Calculated properties

When CdHgZn2Te4 (Cm) is calculated with PBEsol, the electron effective mass is 0.04 m₀.

We ran r²SCAN+rVV10 on V2CrS6 (P-31m) and found that its DOS within ~0.4 eV of EF is 0.498 states/eV per atom, its spin polarization P close to the Fermi level is 82.03 %, its highest zone-center phonon frequency of the computed cell is 368.6 cm-1 and its highest spin magnetic moment among all atomic sites is 2.599 Bohr magnetons.

We ran EV93 on BaSrPF (P4/nmm) and found that its hole effective mass (harmonic mean over directions) is 1.512 m₀.

We ran WC on A15 trimolybdenum silicide (Pm-3n) (remark: doubtful: it includes the strain energy of another functional's geometry) and found that its enthalpy of formation is -0.4 eV atom⁻¹. Measurements on Mo3Si (Pm-3n) find a formation enthalpy of -125.2 kJ/mol (298 K, combustion calorimetry).

We ran r2SCAN on BaCdH2O2At2 (Cm) and found that its electron effective mass is 0.32 m₀.

When Ca2SSe (R-3m) (-0.75% biaxial strain in the (0001) plane) is calculated with r2SCAN, the total energy per atom referenced to zero strain is 1.042 meV/atom and the average of the two in-plane principal stresses (tension taken as positive) is -0.840 GPa.

When RbAgO2 (C2/c) is calculated with r2SCAN, the volume per atom is 22 Å^3/atom.

We ran r2SCAN on ordered Mg0.75Zn0.25O (Pmm2) and found that its lattice parameter a is 3.479 Å, its lattice constant b is 4.220 Å, its lattice constant c is 6.019 Å, its crystal density is 3.801 g/cm^3, its ⟨dNN⟩ is 2.002 Å and its shortest bond length from Mg to its first coordination sphere is 1.993 Å.

When BaSr2As2 (P-3m1) is calculated with AFQMC, the cohesive energy is 3.468 eV atom⁻¹.

We ran WC on Sr3CdC4N8 (R-3m) (remark: doubtful: it includes the strain energy of another functional's geometry) and found that its enthalpy of formation is -0.7 eV atom⁻¹.

When ScPdGa (P-6m2) is calculated with BEEF-vdW, the frequency of the lowest Γ-point optical mode (negative values denote imaginary frequencies) is 92.05 cm-1.

When ErPtBi (F-43m) is calculated with PBEsol, the frequency of the lowest Γ-point optical mode (negative values denote imaginary frequencies) is 109.1 cm-1.

When AlGaSeS (Pm) is calculated with rVV10, the volume per atom is 24 Å^3/atom.

When WMoSi (Pmmn) is calculated with r2SCAN, the volume per atom is 15 Å^3/atom.

When HgCu (P-6m2) is calculated with HSE06 (remark: doubtful: it includes the strain energy of another functional's geometry), the enthalpy of formation is 0.2 eV atom⁻¹.

We ran r2SCAN on Lu2AsO2 (I4/mmm) and found that its enthalpy of formation is -2.9 eV atom⁻¹.

We ran r2SCAN on MgSnPAs (I212121) and found that its hole effective mass (harmonic mean over directions) is 0.268 m₀.

When InGa5As6 (P31m) (-3% uniaxial strain along [11-20]) is calculated with HSE06, the average strain perpendicular to the loading direction is 0.696 %.

When CaCd2C3N6 (C2/m) is calculated with AM05, the volume per atom is 14 Å^3/atom.

We ran PBEsol on FrAuS (Cmcm) and found that its calculated Eg (direct) is 1.246 eV.

We ran TPSS on Ti2Cr (Cmcm) (-1.2% uniaxial strain along [010]) and found that its calculated bandgap is 0.0 eV.

When Ir4P4TeS3 (R3) is calculated with PBEsol, the enthalpy of formation is -0.7 eV atom⁻¹.

When Ru (elemental ruthenium) (+2% uniaxial strain along [1-100], other dimensions held) is calculated with PBEsol (remark: doubtful: the k-mesh, or the interpolation on it, may be too coarse), the frequency of the lowest Γ-point optical mode (negative values denote imaginary frequencies) is 194.3 cm-1.

When InHCl2 (R-3m) is calculated with LDA, the frequency of the lowest Γ-point optical mode (negative values denote imaginary frequencies) is 54.39 cm-1, the mean high-frequency relative permittivity is 3.276, the polarization-averaged long-wavelength refractive index is 1.810 and the extraordinary minus ordinary refractive index is 0.070.